{"formula": "Al2GaInN4", "sg": "P-42m, tetragonal", "case": "neutral V_In center, 32-atom cell", "xc": "PBE0@PBE", "net spin magnetic moment per cell [μ_B]": 3, "maximum local spin moment [μ_B]": 0.231}
{"formula": "GaAl5P3As3", "sg": "P3m1", "case": "Pb substituting for Al (site 3 of 5), 1 in 20", "xc": "r2SCAN", "a-axis length [Å]": 3.959, "unit cell dimension c [Å]": 19.45, "average distance from the dopant site to its 4 nearest neighbors [Å]": 2.687, "volume change per atom [%]": 1.619}
{"formula": "C5Si3Ti2", "sg": "P3m1, trigonal", "case": "neutral Li_i center, 30-atom cell", "xc": "r2SCAN", "remark": "doubtful: the cells may differ in a second way, such as a distortion that only some of them made, so their differences needn't come from the stated change", "theoretical width of the largest electronic gap close to E_F [eV]": 1.092}
{"formula": "CuNi", "case": "thin film exposing the (100) face, about 8 Å thick ({111} on the underlying cubic axes), with Ag for the outermost Cu", "xc": "PBEsol", "remark": "doubtful", "net magnetic moment μ [Bohr magnetons per atom]": 0.15}
{"formula": "LaRhSi3", "sg": "I4mm, tetragonal", "case": "Sb_Si center (5-fold site), 1 in 15", "xc": "r2SCAN", "substitution energy [eV]": 0.47}
{"formula": "scandium(III) oxide (Sc2O3)", "sg": "R-3c, rhombohedral", "case": "(0001) surface plane, 7.1 Å film", "xc": "vdW-DF2", "ionization potential (IP) [eV]": 8.64}
{"formula": "rock-salt tin(II) selenide", "sg": "Fm-3m, cubic", "experiment": "SnSe (Pnma): band gap 0.85 eV (300 K, infrared absorption edge)", "xc": "mBJ", "theoretical E_g [eV]": 0.00}
{"formula": "AsNiRh", "sg": "P4/nmm, tetragonal", "xc": "r2SCAN", "electronic DOS in a window of about ±0.2 eV centered on the Fermi energy [states/eV per atom]": 0.145}